When monoclinic Hg3Te5Zn2 [#8] is calculated with HISS, the calculated largest spacing between adjacent energy levels near the Fermi level is 1.039 eV and the calculated E_gap (HOMO-LUMO) is 1.039 eV.
When cubic S2Sn [#227] is calculated with HSE06, the calculated largest spacing between adjacent energy levels near the Fermi level is 2.073 eV and the calculated E_gap (HOMO-LUMO) is 2.073 eV. When S2Sn (2H) is measured, the band gap is 2.18 eV.
When tetragonal Al6N8SnZn [#111] is calculated with LDA, the calculated largest spacing between adjacent energy levels near the Fermi level is 2.188 eV and the calculated E_gap (HOMO-LUMO) is 2.188 eV.
We ran mTASK on rhombohedral Al3As4Ga [#160] and found that its calculated largest spacing between adjacent energy levels near the Fermi level is 2.307 eV and its calculated E_gap (HOMO-LUMO) is 2.307 eV. Experimentally, Ga0.25Al0.75As (alloy, F-43m) has a band gap of 2.0 eV (300 K, indirect, Schottky barrier photoresponse).
We ran HSE06 on a Rh substitutional on Ca in scheelite-type CaMoO4 (1 out of 8) and found that its calculated largest spacing between adjacent energy levels near the Fermi level is 3.003 eV, its calculated E_gap (HOMO-LUMO) is 3.003 eV, its net magnetic moment of the simulation cell (spin only) is 3 μB and its largest single-site spin moment (m_max) is 2.460 μB. In the lab, undoped CaMoO4 (tetragonal scheelite, I41/a) shows a band gap of 4.5 eV (single crystal, optical absorption).
When tetragonal BeMgO4Zn2 [#121] is calculated with DD-r²SCANH, the calculated largest spacing between adjacent energy levels near the Fermi level is 5.148 eV and the calculated E_gap (HOMO-LUMO) is 5.148 eV.
We ran HSE06 on Mg2ZnS2Se [Cmc21] and found that its calculated largest spacing between adjacent energy levels near the Fermi level is 3.780 eV and its calculated E_gap (HOMO-LUMO) is 3.780 eV.
We ran mBJ on cubic BAs [F-43m] and found that its calculated largest spacing between adjacent energy levels near the Fermi level is 1.762 eV and its calculated E_gap (HOMO-LUMO) is 1.762 eV. Experimentally, BAs (F-43m) has a band gap of 1.81 eV (cubic).